First-principles data

At the r2SCAN level, Ta [Im-3m] shows a volume of 18.2 Å³ per atom. As measured, it has a volume of 18.06 Å³/atom (diffraction).